First-principles data

C2N3Nb3Zr2 (space group Cm) was studied in DFT (PBEsol), where its energy of formation equals -1.18 eV per atom. Ag5CrNi4O10 (space group P-1) was studied in PBE+U, where its energy of formation equals -0.90 eV per atom. Within DFT (PBE), O4TaY (space group Cmmm) is found to have an energy of formation of -3.18 eV per atom. Experimentally, O4TaY (M' monoclinic, P2/c) has a formation enthalpy of -2067 kJ/mol (powder, 298 K, oxide melt solution calorimetry with literature oxide enthalpies). Within MACE-MPA-0 (machine-learned potential), MgZn3Te4 (space group Pm) is found to have an energy of formation of -0.59 eV per atom.